First-principles data

FeC<sub>4</sub>O<sub>4</sub> (space group Ibam)
functional: r²SCAN+rVV10
formation energy: -0.7 eV/atom
observed: Fe3(CO)12 (P21/c): formation enthalpy = -1849 kJ/mol, or -0.7098 eV/atom (298 K, high-temperature microcalorimetry)

BaZn3Si (space group R3m)
functional: PET-MAD-S 1.6 (machine-learned potential)
formation energy: -0.1 eV/atom

GaAlBAs3 (space group Imm2)
functional: HSE06
volume: 20 Å³/atom

SnCdK<sub>2</sub>S<sub>4</sub> (space group I-4)
functional: optB88-vdW
remark: without LO-TO splitting
highest zone-center phonon frequency: 324 cm-1

TiSi<sub>3</sub>C<sub>4</sub> (space group Pmm2)
functional: MS1
mean electron effective mass: 0.49 m_e

AlHf<sub>2</sub> (space group P6<sub>3</sub>/mmc)
functional: PBEsol
resistivity times mean free path, ρλ (in the basal plane): 12.99 10⁻¹⁶ Ω m²
resistivity times mean free path, ρλ (along c): 10.40 10⁻¹⁶ Ω m²
Poisson's ratio (Hill average): 0.272
longitudinal speed of sound in a polycrystal: 4.309 km/s
transverse speed of sound in a polycrystal: 2.412 km/s
elastic Debye temperature: 298.0 K

rhombohedral perovskite NbKO<sub>3</sub>
functional: GW (G0W0 from HSE06)
computed band gap: 4.1 eV

WMnFeAl (space group F-43m), +2% biaxial strain in the (001) plane
functional: HSE06
energy relative to the unstrained cell: 16.60 meV/atom
mean in-plane stress, positive in tension: 10.64 GPa

9R-BaSiO<sub>3</sub>, uniaxial ε_[1-100] = -4.5%, ε<sub>⊥</sub> = 0
functional: r²SCAN+D4
static dielectric constant: 15
observed: unstrained BaSiO3 (P212121): static permittivity = 11.1 (polycrystal, 92.4% dense, Hakki-Coleman resonator)

CuAu-ordered AlCuSe<sub>2</sub>, uniaxial ε_[110] = +1.6%, ε<sub>⊥</sub> = 0
functional: LDA
lowest optical phonon at the zone centre (negative if imaginary): 47.04 cm⁻¹

BiNa<sub>2</sub>KBr<sub>6</sub> (space group R3), -0.8% equibiaxial strain in (0001)
functional: revTPSS
computed band gap: 3.9 eV

PbGe<sub>2</sub> (space group P-3m1), lattice fixed to that of SnGe<sub>2</sub>
functional: HSE06
density of states within about 0.2 eV of the Fermi level: 0.065 states/eV per atom

GeSi<sub>7</sub> (space group R3)
functional: LDA
density of states within about 0.2 eV of the Fermi level: 0.098 states/eV per atom

MgGaPd2 (space group Fm-3m)
functional: r2SCAN
density: 8.554 g/cm³
mean distance to the nearest neighbour: 2.684 Å
lattice constant a: 6.200 Å
mean distance from the Ga site to its 8 nearest neighbours: 2.684 Å

KScSTe (space group R3m)
functional: optB88-vdW
volume: 27 Å³/atom

AlNb<sub>2</sub>Hf (space group P4/mmm)
functional: PBEsol
volume: 18 Å³/atom

LiLa2AuO2Se2 (space group P-4m2)
functional: r2SCAN
lattice constant a: 4.124 Å
lattice constant c: 9.112 Å
density: 7.198 g/cm³
mean distance to the nearest neighbour: 2.525 Å

Y<sub>3</sub>ZnN (space group Pmmm)
functional: WC
remark: doubtful: it includes the strain energy of another functional's geometry
formation energy: -0.8 eV/atom

Ge2Si (space group I-4m2)
functional: PBEsol
volume: 22 Å³/atom

LuY<sub>2</sub>LaO<sub>6</sub> (space group P3m1)
functional: AM05
volume: 14 Å³/atom

Cu<sub>7</sub>Si (space group Fm-3m)
functional: GFN1-xTB (tight binding)
volume: 14 Å³/atom

CO<sub>2</sub> (space group Cc)
functional: MACE-MPA-0+D3(BJ) (machine-learned potential)
formation energy: -1.0 eV/atom

TiHf<sub>2</sub>Se<sub>4</sub>S<sub>2</sub> (space group C2/m)
functional: r²SCAN+D3(BJ)
density: 6.221 g/cm³
mean distance to the nearest neighbour: 2.536 Å
lattice constant a: 13.53 Å
lattice constant b: 3.647 Å
lattice constant c: 8.887 Å
β of the conventional cell: 107.2 °

GaB<sub>2</sub>As<sub>3</sub> (space group I-4m2)
functional: PBEsol
remark: without LO-TO splitting
highest zone-center phonon frequency: 648 cm-1